DFT results

Cd1 Hg2 Pb1 S6 Zn2 (space group P1); r2SCAN; mean atomic volume: 22 Å^3/atom
Ba1 Ca1 F2 (space group R-3m); SevenNet-l3i5+D3(BJ) (machine-learned potential); mean atomic volume: 25 Å^3/atom
Ba1 Mg1 Si1 (space group Pnma); r2SCAN; mean atomic volume: 28 Å^3/atom [lab value: Ba1 Mg1 Si1 (P4/nmm): volume = 27.88 Å³/atom (diffraction)]
ZrTaC2 (space group P4/nmm); PBEsol; mean atomic volume: 12 Å^3/atom
rock-salt tin selenide; HSE06; mean atomic volume: 27 Å^3/atom [lab value: volume = 27.27 Å³/atom (diffraction)]
Ag4 In4 S5 Se3 (space group P1); PBEsol; mean atomic volume: 25 Å^3/atom
Bi2 In2 S3 Te3 (space group Pm); LDA; mean atomic volume: 27 Å^3/atom
Ca1 Ge2 Rh3 (space group P6/mmm); PBEsol; mean atomic volume: 17 Å^3/atom
In3P2As (space group Cc); PBEsol; mean atomic volume: 26 Å^3/atom
CsRbAu2SSe (space group Pm); HSE06; mean atomic volume: 39 Å^3/atom
Ca1 Cu4 Zn2 (space group I4/mmm); r2SCAN; mean atomic volume: 15 Å^3/atom
silver zinc phosphate (space group I-4); WC; mean atomic volume: 14 Å^3/atom [lab value: AgZnPO4 (P21/c): volume = 14.08 Å³/atom (296 K, diffraction)]
L12 Ni3Ge (space group Pm-3m); SevenNet-l3i5 (machine-learned potential); mean atomic volume: 11 Å^3/atom
Al2 As1 Ga1 In3 N5 (space group Cm); PET-OMat-S (machine-learned potential); mean atomic volume: 15 Å^3/atom
Ca2 Cu2 Ga1 (space group C2/c); r2SCAN+D3(BJ); mean atomic volume: 20 Å^3/atom
Co4 Ge6 Hf1 (space group I-42m); r2SCAN; mean atomic volume: 15 Å^3/atom
Ba2NiP (space group R3m); PET-OMat-S (machine-learned potential); mean atomic volume: 33 Å^3/atom
VO2 (space group I41/amd); CHGNet 0.3.0 (machine-learned potential); mean atomic volume: 11 Å^3/atom [lab value: VO2 (P21/c): volume = 9.84 Å³/atom (diffraction)]
Ta1 Ti3 W4 (space group Cmm2); PET-OMAD-S (machine-learned potential); mean atomic volume: 16 Å^3/atom
Ag3 As1 K3 Sb1 (space group R3m); SevenNet-0+D3(BJ) (machine-learned potential); mean atomic volume: 28 Å^3/atom
C1 In6 N2 (space group P-1); PBEsol; mean atomic volume: 17 Å^3/atom
O12 Se3 W1 (space group R-3); PBEsol; mean atomic volume: 10 Å^3/atom
Pd8SnSb2 (space group C2/m); r2SCAN; mean atomic volume: 17 Å^3/atom
C6 Ca3 Mg1 (space group Pm); PBEsol; mean atomic volume: 15 Å^3/atom
Al1 As3 In3 Sb1 (space group Amm2); PET-OMAD-S (machine-learned potential); mean atomic volume: 28 Å^3/atom
Ca1 Ir2 Sc1 Ta1 (space group I-4m2); r2SCAN; mean atomic volume: 21 Å^3/atom
Cd3 S3 Te1 Zn1 (space group R3m); Stillinger-Weber (force field); mean atomic volume: 26 Å^3/atom
Cu4 Mo1 Pt6 W1 (space group I4/mmm); PBEsol; mean atomic volume: 14 Å^3/atom
BaLaSi2 (space group Cmcm); PBEsol; mean atomic volume: 28 Å^3/atom
Ca1 Ga5 Ru2 (space group C2/m); PET-MAD-S 1.6 (machine-learned potential); mean atomic volume: 17 Å^3/atom
MgHfZn (space group P4/nmm); BEEF-vdW; mean atomic volume: 20 Å^3/atom
Hf2Nb3MoN6 (space group Amm2); r2SCAN; mean atomic volume: 11 Å^3/atom